Computed values

1. Cd$_2$Zn$_4$S$_3$Se$_3$ (space group P3m1, #156), point defect Zn$_\text{i}$[0], 48-atom supercell: HSE06 computed largest spacing between adjacent energy levels near the Fermi level 0.463 eV, computed occupied-unoccupied gap 0.000 eV, highest spin magnetic moment among all atomic sites 0.001 μ_B
2. Sr3Ca3As4P2 (space group P-62m), neutral As-on-P antisite, 36-atom cell: HSE06 computed largest spacing between adjacent energy levels near the Fermi level 0.739 eV, computed occupied-unoccupied gap 0.739 eV
3. KInP (space group C2/m, #12), point defect V$_\text{P}$[0], 36-atom supercell: PBEsol computed largest spacing between adjacent energy levels near the Fermi level 0.363 eV, computed occupied-unoccupied gap 0.000 eV
4. Zr$_6$CoCl$_{15}$ (space group Im$\bar{3}$m, #229): DD-RSH-CAM (remark: doubtful: the cells may be in different spin or electronic states, so their differences needn't come from the stated change) computed largest spacing between adjacent energy levels near the Fermi level 2.413 eV, computed occupied-unoccupied gap 2.413 eV
5. KBO$_2$ (space group R$\bar{3}$c, #167), point defect V$_\text{O}$[0] (4-fold site), 48-atom supercell: PBEsol computed largest spacing between adjacent energy levels near the Fermi level 3.383 eV, computed occupied-unoccupied gap 3.383 eV
6. Mg3BN3 (space group P4/mmm), Cu substituting for Mg (5-fold site), 1 in 24: EV93 computed largest spacing between adjacent energy levels near the Fermi level 0.872 eV, computed occupied-unoccupied gap 0.000 eV
7. tetragonal AgGaS$_2$, point defect Li$_\text{Ag}$, 1/8 substitution: r²SCAN computed largest spacing between adjacent energy levels near the Fermi level 1.750 eV, computed occupied-unoccupied gap 1.750 eV [experiment: undoped AgGaS2 (I-42d): band gap = 2.7 eV]
8. w-BN (space group P63mc), Cl substituting for N, 1 in 36: r2SCAN+D4 computed largest spacing between adjacent energy levels near the Fermi level 4.397 eV, computed occupied-unoccupied gap 0.000 eV [experiment: undoped BN (phase not stated): band gap = 6.4 eV (300 K, indirect)]
9. ZrGeO$_4$ (space group C2/c, #15): evGW0@r2SCAN computed largest spacing between adjacent energy levels near the Fermi level 6.218 eV, computed occupied-unoccupied gap 6.218 eV
10. SnSTe (space group C2, #5), point defect V$_\text{S}$[0], 36-atom supercell: HISS computed largest spacing between adjacent energy levels near the Fermi level 1.980 eV, computed occupied-unoccupied gap 1.980 eV
11. double perovskite Ba$_2$ScSbO$_6$, point defect P$_\text{O}$, 1/24 substitution: RS-DDH (remark: doubtful: the run may have ended in a false, metastable or unconverged electronic or spin state) computed largest spacing between adjacent energy levels near the Fermi level 2.839 eV, computed occupied-unoccupied gap 0.000 eV [experiment: undoped Ba2ScSbO6 (Fm-3m): band gap = 4.2 eV (powder, diffuse reflectance)]
12. BaH$_4$O$_2$Br$_2$ (space group C2/c, #15), point defect V$_\text{H}$[0] (site 2 of 2), 36-atom supercell: HSE06 computed largest spacing between adjacent energy levels near the Fermi level 3.118 eV, computed occupied-unoccupied gap 2.547 eV, total spin moment m$_s$ of the cell 1 μ_B, highest spin magnetic moment among all atomic sites 0.307 μ_B
13. Al4P3As (space group I-42m): MS-PBEl computed largest spacing between adjacent energy levels near the Fermi level 1.765 eV, computed occupied-unoccupied gap 1.765 eV
14. Bi2Fe4SO8 (space group Pm), far pair: PBE0 (remark: not the ground state) computed largest spacing between adjacent energy levels near the Fermi level 2.770 eV, computed occupied-unoccupied gap 2.770 eV, total spin moment m$_s$ of the cell 40 μ_B, highest spin magnetic moment among all atomic sites 4.201 μ_B
15. ScOBr, point defect Lu$_\text{Sc}$ in a sheet, 1/8 substitution: HSEsol computed largest spacing between adjacent energy levels near the Fermi level 4.795 eV, computed occupied-unoccupied gap 4.795 eV
16. MgZn$_2$Te$_3$ (space group Cc, #9): HSE06 computed largest spacing between adjacent energy levels near the Fermi level 2.476 eV, computed occupied-unoccupied gap 2.476 eV